{"compound": "Ta3Hf3Ti2Si8", "space_group": "Pmm2", "method": "DFT (PBEsol)", "remark": "doubtful: it includes the strain energy of another functional's geometry", "ΔH_f [eV/atom]": -0.46}
{"compound": "HCu2PO5", "space_group": "Pnnm", "expt.": "formation enthalpy = -1384 kJ/mol, or -1.594 eV/atom (powder, 298.15 K, acid-solution calorimetry in 5 N HCl)", "method": "DFT-LDA", "remark": "doubtful: it includes the strain energy of another functional's geometry", "ΔH_f [eV/atom]": -1.47}
{"compound": "MoAlB MAB phase", "space_group": "Cmcm", "expt.": "formation enthalpy = -132 kJ/mol (layered orthorhombic MoAlB, ceramic, 298 K, thermal analysis and calorimetry with literature data for MoB and Al)", "method": "DFT (PBEsol)", "ΔH_f [eV/atom]": -0.49}
{"compound": "rhombohedral Sc2YInO6", "space_group": "R3, #146", "method": "DFT (PBEsol)", "ΔH_f [eV/atom]": -3.09}
{"compound": "orthorhombic PbAl2O4", "space_group": "Ama2, #40", "method": "DFT-LDA", "remark": "doubtful: it includes the strain energy of another functional's geometry", "ΔH_f [eV/atom]": -2.73}
{"compound": "TaNbAsP", "space_group": "Imm2", "method": "DFT (PBE)", "ΔH_f [eV/atom]": -0.80}
{"compound": "monoclinic CuGaI4", "space_group": "C2/m, #12", "method": "vdW-DF-cx", "ΔH_f [eV/atom]": -0.69}
{"compound": "Cd4HgSTe4", "space_group": "Imm2", "method": "DFT (PBEsol)", "ΔH_f [eV/atom]": -0.34}
{"compound": "trigonal ordered Ga1.5Al0.5NP", "space_group": "P3m1, #156", "method": "optB88-vdW", "ΔH_f [eV/atom]": -0.54}
{"compound": "monoclinic ordered Li2CdSi0.5Ge0.5O4", "space_group": "Pm, #6", "method": "MACE-MPA-0 (machine-learned potential)", "ΔH_f [eV/atom]": -2.11}
{"compound": "CsGaS2-mC16", "space_group": "C2/c", "method": "PET-OMat-S+D3(BJ) (machine-learned potential)", "ΔH_f [eV/atom]": -1.16}
{"compound": "orthorhombic AgCu5Sn2", "space_group": "Pmm2, #25", "method": "PET-OMat-S (machine-learned potential)", "ΔH_f [eV/atom]": 0.02}
{"compound": "HfTi3N2", "space_group": "Amm2", "method": "DFT (PBE)", "remark": "doubtful: it includes the strain energy of another functional's geometry", "ΔH_f [eV/atom]": -1.36}
{"compound": "CaC2-I", "expt.": "formation enthalpy = -59.8 kJ/mol (C11, 298 K)", "method": "LAK", "remark": "doubtful: it includes the strain energy of another functional's geometry", "ΔH_f [eV/atom]": -0.23}
{"compound": "γ-MoC", "space_group": "P-6m2, #187", "expt.": "formation enthalpy = -8.4 kJ/mol (simple hexagonal, 298 K)", "method": "DFT (PBE)", "ΔH_f [eV/atom]": -0.19}
{"compound": "tetragonal TiSiO4", "space_group": "I41md, #109", "method": "DFT (PBE)", "ΔH_f [eV/atom]": -2.74}
{"compound": "tetragonal AgO4I", "space_group": "I-42m, #121", "method": "DFT (PBEsol)", "remark": "doubtful", "ΔH_f [eV/atom]": -0.11}
{"compound": "hexagonal HfZrVRe3", "space_group": "P63mc, #186", "method": "SevenNet-l3i5 (machine-learned potential)", "ΔH_f [eV/atom]": -0.40}
{"compound": "orthorhombic Cu2GeSe3", "space_group": "Imm2", "expt.": "formation enthalpy = -174.5 kJ/mol (298 K, EMF)", "method": "DFT-LDA", "remark": "doubtful: it includes the strain energy of another functional's geometry", "ΔH_f [eV/atom]": -0.20}
{"compound": "Ga3AlSb4", "space_group": "Cm", "method": "MACE-MPA-0 (machine-learned potential)", "ΔH_f [eV/atom]": -0.17}
{"compound": "monoclinic GaAlO3", "space_group": "C2/m, #12", "method": "DFT (PBEsol)", "ΔH_f [eV/atom]": -2.55}
{"compound": "orthorhombic Al2Cl3F3", "space_group": "Fmmm, #69", "method": "vdW-DF-cx", "remark": "doubtful: it includes the strain energy of another functional's geometry", "ΔH_f [eV/atom]": -2.36}
{"compound": "orthorhombic CdHgZnTe3", "space_group": "Imm2, #44", "method": "DFT (PBEsol)", "ΔH_f [eV/atom]": -0.31}
{"compound": "monoclinic Mo4O2Se3Te3", "space_group": "Pm, #6", "method": "DFT (PBE)", "remark": "doubtful: it includes the strain energy of another functional's geometry", "ΔH_f [eV/atom]": -0.58}